Task: estimate the HSE06 result for orthorhombic SrAu2GeSe4 (space group C222_1).
Answer: computed energy gap 1.06 eV

Q: What does HSE06 give for monoclinic C6N4S2Cl2 (space group P2_1/c)?
A: The computed energy gap is 3.19 eV.

Q: What does r2SCANh give for Zn8InO5(BO3)2(OH)3 (space group C2)?
A: The computed energy gap is 3.22 eV.

Task: estimate the HSE06+D3 result for rhombohedral calcium bismuth telluride CaBi2Te4 (space group R-3m).
Answer: computed energy gap 1.09 eV

Task: estimate the HSE06 result for orthorhombic yttrium indium selenide YInSe3 (space group Pnma).
Answer: computed energy gap 1.24 eV

Task: estimate the r²SCAN result for orthorhombic chromium manganese boride CrMnB3 (space group Cmcm).
Answer: computed energy gap 0.00 eV

Task: estimate the r²SCAN result for CrMnPt6 (space group P4/mmm).
Answer: computed energy gap 0.00 eV

Task: estimate the HSE06 result for monoclinic Sn2Ge2O7 (space group C2).
Answer: computed energy gap 2.84 eV

Task: estimate the PBEsol result for cubic scandium indium nitride Sc6In2N (space group Fm-3m).
Answer: computed energy gap 0.00 eV

Task: estimate the HSE06 result for triclinic SbTeS5 (space group P1).
Answer: computed energy gap 1.95 eV

Q: What does HSE06 give for CoCr2O4 spinel?
A: The computed energy gap is 3.84 eV.
Experimentally, it has a band gap of 2.5 eV (single crystal, 10 K, optical conductivity onset from reflectivity).

Task: estimate the HSE06 result for triclinic CdC2O2N2H6I2 (space group P-1).
Answer: computed energy gap 4.03 eV

Task: estimate the r2SCANh result for Ba16Te7SO40 (space group P-1).
Answer: computed energy gap 3.76 eV

Q: What does HSE06 give for SmCrO4Br (space group C2/m) (remark: 4f levels left out)?
A: The computed energy gap is 1.49 eV.

Task: estimate the HSE06+D3 result for CuPt-ordered In0.5Ga0.5P (space group R3m).
Answer: computed energy gap 1.68 eV
As measured, it has a band gap of 1.85 eV (CuPt-ordered, 298 K, ordered alloy, smallest gap observed).

Task: estimate the GW (G₀W₀@r2SCAN) result for tetragonal DyAsO4 (space group I4_1/amd) (start: r²SCAN) (remark: 4f levels left out).
Answer: computed energy gap 7.16 eV

Q: What does HSE06 give for cubic Mn(NO3)2 (space group Pa-3)?
A: The computed energy gap is 4.35 eV.

Q: What does an optimally tuned hybrid with spin-orbit coupling give for orthorhombic cesium sodium gold sulfide CsNa2AuS2 (space group Pnnm)?
A: The computed energy gap is 4.02 eV.

Q: What does r2SCAN+rVV10 give for Ni3B (space group Pnma)?
A: The computed energy gap is 0.00 eV.
As measured, it has a band gap of 0 eV (a metal, no gap).

Task: estimate the HSE06+D3 result for BiSb3Te6 (space group R3m).
Answer: computed energy gap 0.27 eV
In the lab, BiSb3Te6 (alloy, R-3m) shows a band gap of 0.17 eV (FTIR absorption edge).

Task: estimate the HSE06 result for 12R-PbI2.
Answer: computed energy gap 2.95 eV
Experiment gives PbI2 (P-3m1) a band gap of 2.55 eV (a direct gap, at about 4 K, from the exciton series).

Task: estimate the GW (G₀W₀@r2SCAN) result for wurtzite AlN.
Answer: computed energy gap 6.41 eV
In the lab, it shows a band gap of 6.2 eV (adamantine, 300 K).

Q: What does HSE06 give for orthorhombic LaCrOS2 (space group Pnma)?
A: The computed energy gap is 2.07 eV.

Q: What does r2SCANh give for Sr8Pt7TiTe8O48 (space group P312)?
A: The computed energy gap is 3.61 eV.

Q: What does HSE06 give for monoclinic Mg6Se5S (space group C2/m)?
A: The computed energy gap is 2.78 eV.

Q: What does evGW0 give for trigonal titanium sulfide TiS2 (space group P-3m1)?
A: The computed energy gap is 0.95 eV.
In experiments on it, the optical gap is 0.7 eV (C6 (CdI2 type), 298 K, near-stoichiometric, slightly Ti-rich).

Task: estimate the HSE06 result for monoclinic lanthanum iron gallium oxide La2FeGaO6 (space group P2_1/c).
Answer: computed energy gap 3.71 eV

Q: What does HSE06 give for orthorhombic AgMg15Si16O48 (space group Cmm2)?
A: The computed energy gap is 1.89 eV.

Task: estimate the HSE06 result for orthorhombic Hf(CN2)2 (space group Pbcn).
Answer: computed energy gap 3.85 eV

Task: estimate the HSE06 result for monoclinic lutetium manganese sulfide Lu4MnS7 (space group Cm).
Answer: computed energy gap 1.83 eV

Task: estimate the HSE06 result for orthorhombic strontium lanthanum tantalum oxide Sr2LaTa3O11 (space group Immm).
Answer: computed energy gap 4.62 eV

Task: estimate the HSE06 result for monoclinic NaC5H2O5N3·2H2O (space group P2_1/m).
Answer: computed energy gap 3.13 eV